First-principles data

According to r²SCAN+rVV10, CsCdThPSe2 (Cmcm) has a volume per atom of 31.3 Å³ per atom.
At the derived from HSE06, and from the study of self-trapping (r²SCAN, with the carrier's self-interaction removed), with any spin-orbit correction level, Na$_6$LiAl$_3$Ge$_2$O$_{12}$ (#10) shows a theoretical conduction band minimum relative to the small hole polaron level, with any spin-orbit correction to E$_g$ of 3.17 eV.
At the r²SCAN+rVV10 level, Ta$_2$MoO$_8$ (#63) shows a ρ$_{calc}$ of 6.40 g/cm³, an E$_{compound}$ − E$_{competing}$ phases of 105 meV/atom and a crystal binding energy relative to isolated atoms of 6.78 eV/atom.
At the r²SCAN+rVV10 level, Sr$_3$TiN$_3$H (#63) shows a formation energy per atom of -1.09 eV/atom.
At the r²SCAN+rVV10 level, BiMg$_3$I$_3$ (#214) shows a magnetic moment of 0.00 μB per atom.
At the r2SCAN meta-GGA level, a (110)-oriented Sr$_2$AlCrO$_5$ surface (#46) (remark: may be polar) shows a surface energy of 1.63 J/m2.
According to r2SCAN meta-GGA, Ti$_3$Os$_2$SnO (#227) has a shear modulus μ of 89 GPa and a tensile modulus of 235 GPa.
According to r2SCAN meta-GGA, Pt$_2$Ge (#139) has a formation energy per atom of -0.43 eV/atom.
At the DFT (PBEsol) level, ZnFe3Ga28N32 (P3m1) shows a formation energy per atom of -0.45 eV/atom.
At the r2SCAN meta-GGA level, a (10$\bar{1}$1)-oriented κ-Hf$_9$Mo$_4$P surface shows a workfunction of 3.85 eV.
At the HSE06 hybrid DFT level, RbCu2NbSe2S2 (Ama2) shows a theoretical band gap E$_g$ of 2.57 eV.
At the r2SCAN meta-GGA level, tetragonal PrAu2Al2 (P4/nmm) shows a bulk modulus K of 107 GPa.
According to r²SCAN+U+rVV10, a (061)-oriented Cu$_2$O surface (#67) has a surface energy of 0.95 J/m2.
When ThOTe (P4/nmm) is measured, the density is 9.72 g/cm³ (PbFCl type, X-ray density, X-ray diffraction). At the r²SCAN+rVV10 level, ThOTe (P4/nmm) shows a ρ$_{calc}$ of 9.58 g/cm³ and a crystal binding energy relative to isolated atoms of 6.79 eV/atom.
At the r2SCAN meta-GGA level, the (10-15) surface of Ra4CuAsS3 (P-3m1) (remark: may be polar) shows a surface energy of 0.48 J/m2.
At the r2SCAN meta-GGA level, a (101)-oriented BaTbCuTeS$_2$ surface (#62) (remark: 4f levels left out) shows an ionization potential of 4.68 eV.
Experiment gives NiTa2O6 (P42/mnm) an ordered moment of 1.93 μB (for Ni, at 2 K, by neutron diffraction, on a powder). At the r²SCAN+U level, NiTa$_2$O$_6$ (#60) shows a maximum on-site magnetic moment of 1.71 μ_B, a μ$_{0M}$ of 0.00 T and an energetic preference for ferromagnetism over the lowest-lying alternative ordering of -4 meV per magnetic atom.
At the r2SCAN meta-GGA level, the (100) surface of HfSn2O6 (Pmmm) shows a surface energy of 1.38 J/m2.
At the DFT-LDA level, Cu$_7$Se$_4$ (#215) shows a magnetic moment of 0.00 μB per atom.
In the lab, MgC2 (P42/mnm) shows a formation enthalpy of 21 kcal/mol (298 K). According to r²SCAN+rVV10, MgC$_2$ (#136) has a formation energy per atom of 0.31 eV/atom.
According to HSE06+D3, B$_{15}$PN$_{16}$ (#164) has a theoretical band gap E$_g$ of 3.72 eV.
At the HSE06 hybrid DFT level, Mg$_2$Hf$_3$Se$_8$ (#198) shows a theoretical smallest direct gap of 1.84 eV.
In the lab, RbPb2Br5 (I4/mcm) shows an optical gap of 3.47 eV (polarized optical absorption edge) and an optical gap of 3.51 eV (tetragonal layered, powder, optical absorption spectroscopy). According to HSE06 hybrid DFT, RbPb$_2$Br$_5$ (#140) has a theoretical smallest direct gap of 3.96 eV and a theoretical E$_{gap}$ with SO coupling of 3.22 eV.
According to r2SCAN meta-GGA, Ta2N3 (Cmcm) has a volume per atom of 10.5 Å³ per atom.